First-principles data

1. K3P (P63/mmc): PET-OMAD-S (machine-learned potential) G<sub>H</sub> 6.51 GPa, Young's modulus (Voigt–Reuss–Hill average) 16.94 GPa, elastic stiffness coefficient c<sub>11</sub> 24.04 GPa, elastic stiffness coefficient c<sub>12</sub> 13.32 GPa, elastic stiffness coefficient c<sub>13</sub> 4.99 GPa, elastic stiffness coefficient c<sub>33</sub> 33.02 GPa
2. ordered Ti<sub>0.5</sub>Zr<sub>0.5</sub>C (P4/nmm, No. 129): DFT-PBEsol volume per atom 11 Å3/atom
3. ordered RuGe<sub>0.25</sub>Si<sub>0.75</sub> (P2<sub>1</sub>, No. 4), at 10 GPa: DFT-PBE a-axis length 6.625 angstrom, b-axis length 4.706 angstrom, lattice constant c 6.683 angstrom, calculated density 8.945 g/cc, average nearest-neighbor distance ⟨d<sub>NN</sub>⟩ 2.392 angstrom, Ru-site bond length averaged over the 13 nearest neighbours 2.692 angstrom
4. ScGaO3 (Pnma): DFT-r2SCAN calculated E<sub>g</sub>^dir 5.105 eV
5. LiAuCu (Imma, No. 74): SevenNet-0 (machine-learned potential) enthalpy of formation -0.3 eV atom⁻¹
6. BAl<sub>5</sub>N<sub>5</sub>As (P3m1, No. 156): rVV10 volume per atom 12 Å3/atom
7. CsPbI3 (P4/mbm): DFT-PBEsol volume per atom 47 Å3/atom [experimental value: CsPbI3 (Pnma): volume 44.39 Å³/atom (293 K, diffraction)]
8. InGaAlAs3 (P3m1): PET-MAD-S 1.6 (machine-learned potential) elastic stiffness coefficient c<sub>44</sub> 28.31 GPa
9. ordered Cd<sub>0.25</sub>Mg<sub>0.75</sub>S<sub>0.75</sub>Se<sub>0.25</sub> (P3m1, No. 156): DFT-PBEsol calculated density 3.125 g/cc, average nearest-neighbor distance ⟨d<sub>NN</sub>⟩ 2.465 angstrom, a-axis length 4.087 angstrom, lattice constant c 13.24 angstrom, Mg-site bond length averaged over the 4 nearest neighbours 2.481 angstrom
10. TaTi<sub>3</sub>Si<sub>3</sub>Ge (Pm, No. 6): DFT-PBE N(E) within ~0.2 eV of E<sub>F</sub> 0.489 states/eV per atom
11. K<sub>4</sub>CrPtF<sub>12</sub> (R-3m, No. 166), biaxially strained by +1.5% in the (0001) plane: DFT-r2SCAN magnetic moment 0.1 μB per atom
12. Al<sub>4</sub>Hf<sub>2</sub>C<sub>5</sub> (R-3m, No. 166): PET-OMat-S (machine-learned potential) enthalpy of formation -0.5 eV atom⁻¹
13. LuH<sub>3</sub>O<sub>3</sub> (P6<sub>3</sub>, No. 173), biaxially strained by -1.5% in the (11-20) plane: DFT-PBE electron effective mass m* 0.46 m_e
14. WAl<sub>2</sub> (Fm-3m, No. 225), at the lattice parameters of TaAl<sub>2</sub>: DFT-r2SCAN (remark: doubtful) N(E) within ~0.2 eV of E<sub>F</sub> 1.055 states/eV per atom
15. Co2RuPtCu4 (P4mm): SevenNet-0 (machine-learned potential) elastic stiffness coefficient c<sub>44</sub> 46.65 GPa, ν<sub>H</sub> 0.391, longitudinal sound speed in the polycrystalline material 4.443 km/s, polycrystalline shear wave velocity 1.880 km/s, θ<sub>D</sub> from the mean sound velocity 273.5 K
16. ordered Hf<sub>0.25</sub>Zr<sub>0.75</sub>S<sub>2</sub> (P-4m2, No. 115): DFT-r2SCAN enthalpy of formation -1.6 eV atom⁻¹
17. rock salt silver monochloride (Fm-3m, No. 225), [001] axis strained uniaxially by +0.8%: B3PW91 calculated bandgap energy 2.2 eV [experimental value: unstrained AgCl (Fm-3m): band gap 3.25 eV (0 K, indirect)]
18. β-plumbous fluoride: RPBE calculated bandgap energy 4.5 eV [experimental value: band gap 5.0 eV (cubic)]
19. K<sub>2</sub>AgFeF<sub>6</sub> (Fm-3m, No. 225): DFT-PBEsol (remark: not the ground state) highest spin moment of any atom 4.136 μ_B
20. TaPO (P2<sub>1</sub>/c, No. 14): DFT-PBEsol P-site bond length averaged over the 4 nearest neighbours 2.536 angstrom
21. CoCu<sub>2</sub> (Fm-3m, No. 225): EAM (force field) (remark: without LO-TO splitting) highest phonon wavenumber at q = 0 (without LO–TO splitting) 253 cm⁻¹
22. GeSe (germanium(II) selenide), atomically thin sheet, in-plane uniaxial ε = -0.8%, ⊥ shortest lattice translation: PET-OMAD-S (machine-learned potential) ΔE vs. the undeformed cell 0.347 meV per atom, σ<sub>2D</sub> (uniaxial, tensile positive) -0.259 N/m
23. Ge<sub>2</sub>SbGaTe<sub>5</sub> (P3m1, No. 156), biaxially strained by +0.75% in the (0001) plane: WC N(E) within ~0.2 eV of E<sub>F</sub> 0.262 states/eV per atom
24. Zr<sub>2</sub>CdP<sub>2</sub> (P4mm, No. 99), at 10 GPa: PET-OMat-S (machine-learned potential) volume per atom 22 Å3/atom
25. Ni<sub>2</sub>Co<sub>21</sub>B<sub>6</sub> (Fm-3m, No. 225): MACE-MPA-0 (machine-learned potential) enthalpy of formation -0.1 eV atom⁻¹
26. Ba<sub>2</sub>HfO<sub>4</sub> (I4/mmm, No. 139), at 12 GPa: optB88-vdW volume per atom 16 Å3/atom
27. Si<sub>3</sub>H, atomically thin sheet, biaxially strained in plane by +2%: BLYP E<sub>vac</sub> − E<sub>CBM</sub> 3.6 eV
28. In4NPSb2 (R3m), at 1 GPa: DFT-PBEsol N(E) within ~0.2 eV of E<sub>F</sub> 0.180 states/eV per atom
29. CoPd<sub>3</sub>Ge<sub>2</sub> (Amm2, No. 38): DFT-r2SCAN N(E) within ~0.2 eV of E<sub>F</sub> 0.531 states/eV per atom, near-E<sub>F</sub> spin polarization -23.16 %, highest spin moment of any atom 2.011 μ_B
30. AuBr (aurous bromide) (P6<sub>3</sub>mc, No. 186): r2SCAN+D3(BJ) (remark: doubtful: the gap is so narrow that the bands may be crossed or inverted) calculated bandgap energy 0.1 eV
31. zinc-blende InP (F-43m), +1% biaxial strain in the (001) plane: DFT-PBEsol (remark: without LO-TO splitting) highest phonon wavenumber at q = 0 (without LO–TO splitting) 296 cm⁻¹ [experimental value: unstrained InP (zinc blende, F-43m): highest zone-centre phonon 302 cm⁻¹ (confocal micro-Raman)]
32. ZrRuN<sub>2</sub> (P-3m1, No. 164): SCAN N(E) within ~0.2 eV of E<sub>F</sub> 0.515 states/eV per atom